Simulation summary

MoSe10Ta4 (Cm, No. 8)
functional: DFT (r2SCAN)
remark: doubtful: it includes the strain energy of another functional's geometry
ΔE_f: -0.89 eV per atom

Pt2S8SnV (P3m1, No. 156)
functional: DFT (LDA)
D(E) averaged from about 0.4 eV below to about 0.4 eV above E_F: 0.287 states/eV per atom
spin polarization near E_F: 60.31 %
max. atomic spin moment m_s: 1.229 μ_B

Br6In2RbY (R3, No. 146), +0.8% biaxial strain in the (10-10) plane
functional: hybrid DFT (HSE06)
theoretical minimum direct band gap: 4.224 eV

F6GeMn2 (P-31m, No. 162)
functional: DFT (r2SCAN)
net magnetic moment μ: 1.11 μB/atom

In3AsS3 (Cm)
functional: DFT (r2SCAN)
theoretical energy gap: 0.72 eV

CaMnP2W (I-4m2, No. 119)
functional: MVS
net magnetic moment μ: 0.62 μB/atom

B2CaPt6 (P6/mmm, No. 191), at 3 GPa
functional: DFT-PBEsol
D(E) averaged from about 0.2 eV below to about 0.2 eV above E_F: 0.296 states/eV per atom

H6Mg2Ru (Fm-3m, No. 225), +1% uniaxial strain along [111]
functional: hybrid DFT (HSE06)
theoretical minimum direct band gap: 4.554 eV
strain energy E_s: 0.271 meV atom⁻¹
tension-positive uniaxial stress: 1.346 GPa

C16H8Br8GaS4Se8 (C2/c, No. 15)
functional: rVV10
volume: 18.7 Å3/atom
experiment: volume 19.03 Å³/atom (293 K, diffraction)

triclinic NbS3, -1.6% biaxial strain in the (001) plane
functional: HSE06+D3
volume: 18.6 Å3/atom

AsBIn3P3 (Amm2, No. 38)
functional: DFT (r2SCAN)
remark: doubtful: the gap is so narrow that the bands may be crossed or inverted
theoretical energy gap: 0.08 eV

Mg4IrPtAl2 (P-6m2)
functional: PET-OMAD-S (machine-learned potential)
arithmetic mean of the Voigt and Reuss shear moduli: 44.76 GPa
Hill-averaged Young's modulus: 115.8 GPa
stiffness matrix element C11: 172.8 GPa
stiffness matrix element C12: 90.11 GPa
stiffness matrix element C13: 52.19 GPa
stiffness matrix element C33: 130.2 GPa

CsH4PtRb (I-4m2, No. 119)
functional: hybrid DFT (HSE06)
length of lattice vector a: 6.201 Å
cell parameter along the c axis: 8.443 Å
density: 4.271 g cm⁻³
mean NN distance: 2.062 Å
smallest first-neighbour distance of cesium: 3.091 Å
maximum first-shell bond length around cesium: 3.091 Å

HfSn3SSe7 (P3m1)
functional: HSE06+D3
volume: 26.0 Å3/atom

Co3AgCu4 (Pmm2)
functional: DFT-PBEsol
ΔE_f: 0.20 eV per atom

C7BrF4N (Pna21), at 1 GPa
functional: TASK
theoretical minimum direct band gap: 3.888 eV

Bi2CsHg4Li (P3m1, No. 156)
functional: hybrid DFT (HSE06)
theoretical energy gap: 0.00 eV

Ba2S3Zn (Pnma, No. 62)
functional: GW (G₀W₀@r²SCAN)
theoretical minimum direct band gap: 3.261 eV
experiment: band gap 3.18 eV (powder, optical absorption spectrum)

Ga3K2 (I4/mmm, No. 139)
functional: DFT-PBEsol
remark: doubtful: the gap is so narrow that the bands may be inverted
direction-averaged hole mass m_h (harmonic mean): 0.711 mₑ

Mn4SiV3 (R-3m, No. 166), -2% uniaxial strain along [1-100]
functional: DFT-PBEsol
theoretical energy gap: 0.00 eV

CdGeO5Sn (C2/c, No. 15)
functional: HLE17
theoretical energy gap: 2.40 eV

MoN2Zr (P-6, No. 174)
functional: DFT (r2SCAN)
ΔE_f: -1.21 eV per atom

CaH6MgSr (P3m1, No. 156)
functional: LAK
direction-averaged hole mass m_h (harmonic mean): 0.533 mₑ

Cd3Hg3Se5Te (P3m1)
functional: DFT (LDA)
volume: 29.2 Å3/atom

Co4Si5Ta (P4/mmm, No. 123), on the lattice of TaCo4Al5
functional: PET-OMat-S (machine-learned potential)
stiffness matrix element C44: 33.18 GPa
Hill-averaged Poisson ratio: 0.418
polycrystalline longitudinal sound velocity: 4.837 km s⁻¹
polycrystalline transverse sound velocity: 1.812 km s⁻¹
Debye temperature from elastic constants: 263.1 K

Cs2S4ScY (P-3m1, No. 164)
functional: DFT (r2SCAN)
ΔE_f: -2.06 eV per atom

C (C2/m, No. 12), +1% uniaxial strain along [100]
functional: SCC-DFTB (tight binding)
CBM effective mass: 0.84 mₑ
experiment: unstrained C (diamond, Fd-3m): electron mass 0.386 m_e (single crystal, conductivity, time-resolved cyclotron resonance)

Al4HfRu5 (P4/mmm, No. 123), at 5 GPa
functional: DFT (r2SCAN)
D(E) averaged from about 0.2 eV below to about 0.2 eV above E_F: 0.711 states/eV per atom

Cd3Mg5 (Cmmm, No. 65)
functional: DFT (LDA)
D(E) averaged from about 0.2 eV below to about 0.2 eV above E_F: 0.370 states/eV per atom

KH3NBr (P21)
functional: DFT-PBEsol
remark: doubtful
direction-averaged hole mass m_h (harmonic mean): 5.302 mₑ

AuInNi2 (P42/mmc, No. 131)
functional: DFT-PBEsol
ΔE_f: -0.08 eV per atom

GaBNP (Cmm2)
functional: rVV10
theoretical minimum direct band gap: 0.978 eV